Computed values

As measured, the (100) surface of Sn (I41/amd) has a work function of 4.4 eV ((100) face). r²SCAN+SOC gives the (100) surface of beta-Sn (I41/amd) (17.3 Å film) an E_vac − E_F of 4.10 eV. DFT (LDA) gives the (11-20) surface of TaNbN2 (P-6m2) (8.8 Å film) a mean distance to the closest neighbouring atom of 2.130 angstrom, a slab thickness d between the centres of the outermost atoms of 7.126 angstrom and a shortest interatomic contact of 2.026 angstrom. DFT-PBE gives a neutral zinc monovacancy (V_Zn) in wurtzite zinc sulfide (P63mc) ((0001)-oriented, in-plane biaxial strain of -0.5%, supercell size 36 atoms) (remark: doubtful: the moment doesn't fit the electron count, so bands are partly filled on this k-mesh) a total spin magnetic moment of the cell of 1.24 μ_B and a highest spin moment of any atom of 0.133 μ_B. DFT-PBEsol gives the (111) surface of Cu (Fm-3m) (22.7 Å film) a mean distance to the closest neighbouring atom of 2.516 angstrom, a slab thickness d between the centres of the outermost atoms of 20.56 angstrom and a shortest interatomic contact of 2.508 angstrom. As measured, Nb2O5 (phase not stated) has a band gap of 3.4 eV (n-type). PBE0 gives niobium pentoxide (Pbam) a computed band-gap energy of 4.75 eV. Measurements on NaSnN (P63mc) find a = 3.331, c = 10.892 Å (220 K, diffraction). DFT-PBEsol gives NaSnN (P63mc) an a of 3.321 angstrom, a c of 10.89 angstrom, a crystal density of 4.974 g cm⁻³, a mean distance to the closest neighbouring atom of 2.295 angstrom and a shortest interatomic contact of 2.199 angstrom. DFT-PBEsol predicts that neutral gallium on the aluminum site (Ga_Al) in Sc2Ga2AlN5 (R-3m) (40 atoms per supercell) has a mean radial shift ⟨Δr⟩ of the defect's first neighbours (negative if inward) of 0.037 angstrom and a max. displacement of host atoms of 0.037 angstrom. GW (G0W0@PBE) predicts that Hf2ZrTiO8 (I-4) has a computed band-gap energy of 5.38 eV. DFT-PBE predicts that gallium incorporated on the silicon sublattice (Ga_Si) (site 1 of 2) in HfZrSi2O8 (I-4) (sublattice concentration 1/4) has an a of 4.821 angstrom, a c of 10.58 angstrom, an average distance from the impurity site to the 4 nearest atoms of 1.860 angstrom and a ΔV_atom/V_atom of 2.775 %. DFT (LDA) gives a neutral nitrogen interstitial (N_i) in HfZr2N3 (P2/m) (vs. pure elements, 24 atoms/cell) (remark: doubtful: it includes the strain energy of another functional's geometry) a defect formation enthalpy ΔH_f of 1.79 eV. In the lab, SiO2 (P3121) shows a volume of 12.58 Å³/atom (diffraction). MACE-MPA-0 (machine-learned potential) gives low quartz (silica) an atomic volume of 13.4 A^3/atom. MACE-MPA-0 (machine-learned potential) predicts that Mg2CdZnO4 (Amm2) has an atomic volume of 14.0 A^3/atom. HSE06@PBE predicts that the (11-20) surface of InAlSb2 (R3m) (11.2 Å film) has an ionization potential of 4.95 eV. DFT-PBEsol predicts that a neutral nitrogen monovacancy (V_N) (next to 3 Ti and 3 Zr) in ZrTiN2 (R-3m) (vs. pure elements, 32 atoms/cell) has a defect formation enthalpy ΔH_f of 3.09 eV. r²SCAN+rVV10 predicts that Sc2GaAlO6 (R3) has a conduction-band effective mass of 0.65 m₀. PET-OMat-S (machine-learned potential) predicts that iron incorporated on the nickel sublattice (Fe_Ni) (site 2 of 2) in CoNi3Si8 (Pmmm) (sublattice concentration 1/6) has a substitution energy of -0.21 eV. PBE0@PBE predicts that the (101) surface of tetragonal TlSe (I4/mcm) (8.1 Å film) has an electron affinity χ of 3.56 eV. PBE+D3(BJ) gives phosphorus incorporated on the sulfur sublattice (P_S) in demicheleite-(I) (bismuth sulfoiodide) (sublattice concentration 1/8) a total spin magnetic moment of the cell of 1 μ_B and a highest spin moment of any atom of 0.213 μ_B. DFT-PBE predicts that Sn2SiGe7C10 (C2) has an atomic volume of 12.9 A^3/atom. DFT-PBE predicts that Ta2VC3 (P-3m1) has an a of 3.115 angstrom and a c of 7.530 angstrom. DFT-HSE06 gives InGaSSe (P-6m2) a computed widest DOS gap near the Fermi level E_F of 1.325 eV and a computed electronic gap between occupied and empty levels of 1.325 eV. DFT-PBEsol predicts that gallium incorporated on the zinc sublattice (Ga_Zn) (site 2 of 4) in Zn3S2Se (R3) (sublattice concentration 1/12) has an a of 6.722 angstrom, a c of 18.95 angstrom, an average distance from the impurity site to the 4 nearest atoms of 2.495 angstrom and a ΔV_atom/V_atom of 1.566 %. Measurements on Na2SO4 (Fddd) find a refractive index of 1.485 (at 589 nm). DFT-PBE gives thenardite (sodium sulfate) a mean high-frequency relative permittivity of 2.227 and a direction-averaged n(0) of 1.492. DFT (LDA) gives Ga4Al4N2As5P (Cm) (remark: doubtful: it includes the strain energy of another functional's geometry) a ΔE_f of -0.46 eV per atom.